| compound | space group | case | method | remark | result | experiment |
|---|---|---|---|---|---|---|
| gallium indium oxide (GaInO3) | R-3 | on the lattice of ScInO3 | PBEsol0 | - | calculated Eg^dir 3.386 eV | unstrained GaInO3 (β-Ga2O3 type, C2/m): band gap = 3.3 eV (approximate) |
| titanium nickel silicide (Ti3NiSi4) | Pm | - | PBEsol | - | formation energy -0.63 eV atom⁻¹ | - |
| lithium niobium osmium oxide (Li2NbOsO6) | R-3 | - | PBE | - | total magnetic moment per atom 0.22 Bohr magnetons per atom | - |
| Ca3Hg2 | P4/mbm | - | PBE+D3(BJ) | - | near-Fermi-level density of states (DOS, window half-width ≈ 0.2 eV) 0.794 states/eV per atom | - |
| W-Mo compound WMo | Cmmm | at 6 GPa | LAK | doubtful: it includes the strain energy of another functional's geometry | enthalpy difference with respect to the CuPt-type structure -455.7 meV per atom | - |
| Mo4Te3S5 | Cm | -1.5% biaxial strain in the (100) plane | GLLB-SC | - | calculated Eg^dir 1.067 eV | - |
| W-Pt compound WPt3 | I4/mmm | -1.5% biaxial strain in the (001) plane | PET-OMat-S (machine-learned potential) | - | total energy per atom referenced to zero strain 8.251 meV per atom; direction-averaged in-plane stress σip (positive for tension) -5.803 GPa | - |
| Ni4GeSi | P-6m2 | at 5 GPa | PBE | - | near-Fermi-level density of states (DOS, window half-width ≈ 0.2 eV) 0.562 states/eV per atom | - |
| SiGe7 | P-43m | -1.6% biaxial strain in the (111) plane | GFN1-xTB (tight binding) | - | V/N 23.5 Å3/atom | - |
| rubidium indium nickel fluoride (Rb2InNiF6) | Fm-3m | - | r²SCAN | - | total magnetic moment per atom 0.11 Bohr magnetons per atom | - |
| SnGeO4 | P2/c | +1% biaxial strain in the (001) plane | WC | - | me* 0.16 m0 | - |
| TaWSe3Te | P3m1 | - | rev-vdW-DF2 | - | near-Fermi-level density of states (DOS, window half-width ≈ 0.2 eV) 0.607 states/eV per atom | - |
| rock-salt HfN | - | - | optB88-vdW | - | V/N 11.5 Å3/atom | volume = 11.53 Å³/atom (diffraction) |
| hafnium tin telluride (HfSnTe4) | - | 2D slab | LDA | doubtful | near-Fermi-level density of states (DOS, window half-width ≈ 0.2 eV) 0.346 states/eV per atom | - |
| LuMn6Al6 | Immm | - | PBE | - | unit cell dimension a 5.100 Å; unit-cell edge length b 8.467 Å; length of lattice vector c 8.624 Å | - |
| CdZnTe2 | P-4m2 | - | r²SCAN | without LO-TO splitting | highest Γ-point phonon frequency 168 1/cm | - |
| BaPbMn2O6 | P-6m2 | - | LDA | doubtful: it includes the strain energy of another functional's geometry | formation energy -2.24 eV atom⁻¹ | - |
| ScBN2 | P3m1 | - | PBEsol | - | hole eff. mass (directional harmonic avg.) 0.983 m0 | - |
| HfSi5N8 | R-3m | - | mBJ | - | hole eff. mass (directional harmonic avg.) 0.726 m0 | - |
| LiLaZrTiO6 | P2/m | - | PBE | without LO-TO splitting | highest Γ-point phonon frequency 762 1/cm | - |
| lanthanum titanium aluminum oxide (La3Ti2AlO9) | P4/mmm | - | HSE06 | - | calculated energy gap 0.00 eV | - |
| magnesium zinc telluride (MgZnTe2) | R3m | - | PBE0 | - | calculated energy gap 3.05 eV | - |
| Ni-Cu compound Ni2Cu | I4/mmm | -1% biaxial strain in the (001) plane | PBEsol | - | V/N 10.6 Å3/atom | - |
| barium ruthenium niobium oxide (Ba2RuNbO6) | P4/mmm | - | SevenNet-l3i5 (machine-learned potential) | - | single-crystal elastic constant C44 68.64 GPa; VRH Poisson's ratio 0.297; aggregate compressional wave velocity VP 6.171 km/s; transverse sound velocity vt of the polycrystalline aggregate 3.317 km/s; θD^el 458.8 K | - |